Computed values

GGA-PBEsol predicts that GaCo₃Zr₄ (P4/mmm) has an electronic density of states near the Fermi level (within about 0.4 eV) of 0.964 states/eV per atom, a spin polarisation near the Fermi level of -3.37 %, a largest single-site spin moment (m_max) of 0.644 μ_B, a magnetocrystalline anisotropy energy (MAE, easy axis positive) of 0.007 meV per atom, a uniaxial magnetocrystalline anisotropy constant K_u (positive for easy axis) of 0.073 MJ/m³ and a m_L (most magnetic element) of 0.028 μ_B.
PET-OMat-S (machine-learned potential) gives FeCoZnSi (P4/mmm) (1 + 1 superlattice) a C44 of 123.9 GPa, a Poisson's ratio (Voigt–Reuss–Hill average) of 0.274, a v_L (polycrystal) of 6.213 km/s, a speed of sound (shear waves, polycrystal) of 3.469 km/s and a Debye characteristic temperature from elastic data of 512.8 K.
MS2 predicts that Ga₄Co₃Mn (P4/mmm) (remark: doubtful) has a V/N of 12 Å3/atom.
r²SCAN predicts that IrRh2Al3 (P4/mmm) has a mass per unit volume of 9.991 g/cm³, a mean NN distance of 2.579 Å, a lattice parameter along the a axis of 2.981 Å, a c lattice constant of 8.956 Å and an average distance between Al and its 8 nearest neighbours of 2.583 Å.
r²SCAN predicts that GaAlIn₂Zr₄ (Cmmm) (SL with (m, n) = (2, 2)) (remark: doubtful: differences from other cells or methods may come from unequal k-meshes, smearings or other settings) has an optical reflectance for 589 nm light of 45.91 %, a n at 589 nm of 2.972, an optical extinction coefficient at a wavelength of 589 nm of 2.490, a n at 193 nm of 1.565 and an optical extinction coefficient at a wavelength of 193 nm of 2.527.
optB86b-vdW predicts that A15 PdTi₃ (remark: doubtful: it includes the strain energy of another functional's geometry) has a formation enthalpy of -0.4 eV atom⁻¹.
rev-vdW-DF2 gives Bi₂NbTaTi₂ (P4mm) (SL with (m, n) = (1, 1)) (remark: doubtful: it includes the strain energy of another functional's geometry) a formation enthalpy of 0.0 eV atom⁻¹.
rev-vdW-DF2 gives BiCu₂Ba₂As (P3̄m1) (SL with (m, n) = (2, 2)) a calculated band gap of 0.0 eV.
MACE-MPA-0 (machine-learned potential) gives AgTi₄ (I4/mmm) a B_0 of 122 GPa.
MACE-MPA-0 (machine-learned potential) gives PtCoRuTa (Pmmm) a Hill shear modulus of 141.1 GPa, an E_VRH of 362.4 GPa, a highest Gamma-point phonon wavenumber of the calculated cell of 197.3 cm⁻¹, a Poisson's ratio (Voigt–Reuss–Hill average) of 0.285, a v_L (polycrystal) of 5.496 km/s and a speed of sound (shear waves, polycrystal) of 3.016 km/s.
SG4 predicts that AuAg (P4/mmm) (SL with (m, n) = (3, 3)) has a calculated band gap of 0.0 eV.
r2SCAN+SOC gives HfTiPd6 (P4/mmm) (1 + 1 superlattice) (remark: doubtful: it includes the strain energy of another functional's geometry) a formation enthalpy of -0.8 eV atom⁻¹.
GGA-PBEsol gives InPdAu₃ (P3m1) a formation enthalpy of -0.1 eV atom⁻¹.
r²SCAN predicts that Sn₂AuSr (Cmcm) has a lattice parameter along the a axis of 4.708 Å, a unit-cell parameter b of 20.29 Å, a c lattice constant of 4.637 Å, a mass per unit volume of 7.827 g/cm³, a mean NN distance of 2.930 Å and an average distance between Sn and its 3 nearest neighbours of 2.799 Å.
SevenNet-0 (machine-learned potential) gives chalcopyrite InCuSe₂ (I4̄2d) a V/N of 25 Å3/atom. As measured, InCuSe2 (I-42d) has a volume of 24.30 Å³/atom (293 K, diffraction).
GGA-PBEsol predicts that MgSiAsP (P4̄) (SL with (m, n) = (2, 2)) has a m_e* of 0.36 m0.